{"compound": "ErAu2", "space_group": "I4/mmm, #139", "experimental value": "a = 3.662, c = 8.92 Å (diffraction)", "method": "HSE06", "lattice constant a [Å]": 3.688, "lattice constant c [Å]": 8.961}
{"compound": "pyrochlore neodymium zirconate", "experimental value": "a = 10.691 Å (cubic pyrochlore, 300 K, powder XRD)", "method": "LDA", "lattice constant a [Å]": 10.560}
{"compound": "rock-salt sodium chloride", "experimental value": "bulk modulus 24 GPa (NaCl structure, 298 K, adiabatic)", "method": "PET-MAD, Reuss's bound at 300 K, on a structure that the potential relaxed and DFT didn't", "bulk modulus [GPa]": 24}
{"compound": "magnesium oxide", "space_group": "Fm-3m, #225", "experimental value": "formation enthalpy -601.7 kJ/mol, or -3.1181 eV/atom (298 K, coarse-crystalline)", "method": "B3LYP", "formation energy [eV/atom]": -3.02}
{"compound": "cubic strontium chloride", "experimental value": "shear modulus 14.41 GPa (fluorite, 298 K, Hill average of single-crystal constants, Brillouin scattering elastic constants), Poisson's ratio 0.327 (fluorite, 298 K, Hill average of single-crystal constants, Brillouin scattering elastic constants), C11 68 GPa (fluorite, single crystal, 300 K, ultrasonic), C12 16 GPa (fluorite, single crystal, 300 K, ultrasonic)", "method": "B3LYP", "isotropic shear modulus [GPa]": 13.3, "isotropic Young's modulus [GPa]": 35.4, "isotropic Poisson's ratio": 0.325, "elastic constant C11 [GPa]": 67.6, "elastic constant C12 [GPa]": 16.7, "elastic constant C13 [GPa]": 16.7}
{"compound": "rock-salt vanadium nitride", "experimental value": "shear modulus 159 GPa (isotropic average), Young's modulus 357 GPa (NaCl type); VN (Fm-3m): Poisson's ratio 0.256 (film, VRH average of measured elastic constants), C11 533 GPa (film, line-focus acoustic microscopy); VN (cubic, Fm-3m): C12 121 GPa (epitaxial single-crystal film on MgO(001), 1.2 um thick, SAW velocity directional variation)", "method": "optB88-vdW", "isotropic shear modulus [GPa]": 158, "isotropic Young's modulus [GPa]": 407, "isotropic Poisson's ratio": 0.289, "elastic constant C11 [GPa]": 620, "elastic constant C12 [GPa]": 171, "elastic constant C13 [GPa]": 171}
{"compound": "Bi2Mo3O12", "space_group": "P21/c", "experimental value": "band gap 2.88 eV", "method": "HSE06", "calculated least direct gap [eV]": 4.02}
{"compound": "rock-salt HfN", "space_group": "Fm-3m", "experimental value": "C44 150 GPa (rock salt)", "method": "vdW-DF-cx", "elastic constant C33 [GPa]": 645, "elastic constant C44 [GPa]": 117, "elastic constant C66 [GPa]": 117}
{"compound": "A15 trichromium silicide", "experimental value": "volume 11.81 Å³/atom (diffraction)", "method": "PBE0", "volume [Å³/atom]": 14.5}
{"compound": "Y-124 (Y-124)", "method": "vdW-DF-cx", "calculated band gap [eV]": 0.00}
{"compound": "ScOs2", "space_group": "P63/mmc", "method": "rVV10", "volume [Å³/atom]": 17.2}
{"compound": "calcium tantalum oxynitride", "space_group": "Pmc21, #26", "method": "vdW-DF3-opt2", "volume [Å³/atom]": 12.2}
{"compound": "EuIrGe3", "space_group": "I4mm, #107", "method": "revPBE+D3", "volume [Å³/atom]": 19.1}
{"compound": "AlB2-type lutetium diboride", "method": "PET-MAD (a learned potential that was trained on r²SCAN), at its own relaxed structure and not DFT's", "formation energy [eV/atom]": -0.79}
{"compound": "antifluorite magnesium silicide", "experimental value": "C44 46.4 GPa (single crystal, 298 K, adiabatic)", "method": "OFR2", "elastic constant C33 [GPa]": 126, "elastic constant C44 [GPa]": 49.2, "elastic constant C66 [GPa]": 49.2}
{"compound": "post-perovskite CaPtO3", "method": "LDA", "elastic constant C33 [GPa]": 352, "elastic constant C44 [GPa]": 73.8, "elastic constant C66 [GPa]": 96.8}